Calculated properties

According to BEEF-vdW, Ge3Se2Te [P2/m] (remark: doubtful: it includes the strain energy of another functional's geometry) has a formation energy per atom of -0.12 eV/atom.

At the PET-OMat-S (machine-learned potential) level, Pb2CdSnTe4 [Cmme] shows a formation energy per atom of -0.35 eV/atom.

According to vdW-DF2, Mn6Hf2B [Fm-3m] has a formation energy per atom of -0.07 eV/atom.

According to vdW-DF-cx, SnCl2 [P-3m1] has a formation energy per atom of -1.33 eV/atom. When SnCl2 (phase not stated) is measured, the formation enthalpy is -325.1 kJ/mol, or -1.123 eV/atom (298 K, marked uncertain).

According to SevenNet-l3i5 (machine-learned potential), Al2GeO [I-42d] has a formation energy per atom of -0.98 eV/atom.

According to PET-OMAD-S (machine-learned potential), GaTa2Si [P6_3/mmc] has a formation energy per atom of -0.11 eV/atom.

At the SCAN level, Nb2CaO6 [C2/m] (remark: doubtful: it includes the strain energy of another functional's geometry) shows a formation energy per atom of -3.19 eV/atom. In experiments on Nb2CaO6 (Pbcn), the formation enthalpy is -2664 kJ/mol, or -3.068 eV/atom (powder, 298.15 K).

At the rev-vdW-DF2 level, POBr3 [Aem2] shows a formation energy per atom of -0.94 eV/atom. When POBr3 (Pnma) is measured, the formation enthalpy is -458.6 kJ/mol (298.15 K).